DFT results

According to rev-vdW-DF2, rubidium iodide [F-43m] has a magnetic moment of 0.00 μ_B/atom.
In the lab, WTe2 (Pmn21) shows a density of 9.43 g/cm³. At the r2SCAN+rVV10 level, 2H-tungsten telluride [P6_3/mmc] shows a density ρ of 9.42 g/cc, a decomposition energy (negative if stable) of 32 meV/atom and a cohesive energy (E_coh) of 4.52 eV atom⁻¹.
Measurements on MgMoO4 (C2/m) find a band gap of 4.97 eV (single crystal, optical absorption edge). At the HSE level, magnesium molybdate [Cmcm] shows a calculated Eg (direct) of 5.48 eV.
At the r²SCAN level, Na2AgLuCl6 [P2_1/c] shows a V/N of 24.2 A^3/atom.